Computed values

Ni3Pd5Ag (space group I4mm) by r²SCAN => E_form -0.01 eV atom⁻¹
Mn2TcO6 (space group P-31m, no. 162) by HSE => E_form -1.60 eV atom⁻¹
L12 scandium trialuminide by r²SCAN => E_form -0.48 eV atom⁻¹; vs expt.: formation enthalpy = -174 kJ/mol (L12 ordered cubic, 300 K)
Y3N (space group P-3m1) by r²SCAN => E_form -0.88 eV atom⁻¹
Tl2Ba2GeSe5 (space group Immm, no. 71) by r²SCAN => E_form -1.04 eV atom⁻¹
Ti10NbW3N14 (space group P1, no. 1) by r²SCAN => E_form -1.48 eV atom⁻¹
TaMo2N3 (space group P-6m2, no. 187) by r²SCAN => E_form -0.75 eV atom⁻¹
CaIr3 (space group P3m1, no. 156) by r²SCAN => E_form -0.24 eV atom⁻¹
Pt3RhO5 (space group Pmm2) by r²SCAN => E_form -0.58 eV atom⁻¹
VOF2 (space group Pmma) by r2SCAN+U+rVV10 => E_form -2.83 eV atom⁻¹
MgGe(OH)6 (space group R-3, no. 148) by HSE06+D3 => E_form -1.53 eV atom⁻¹
Sc2Zr9TiB24 (space group P6/mmm, no. 191) by r²SCAN => E_form -1.04 eV atom⁻¹
Sc6Ir2B (space group Fm-3m, no. 225) by r²SCAN => E_form -0.31 eV atom⁻¹
Co3MnSe4 (space group I4/mmm, no. 139) by r2SCAN+rVV10 => E_form -0.31 eV atom⁻¹
Ga2Te (space group Pm, no. 6) by r2SCAN+rVV10 => E_form -0.10 eV atom⁻¹
Cs2Ag2PaTe4 (space group C222, no. 21) by r2SCAN+rVV10 => E_form -0.82 eV atom⁻¹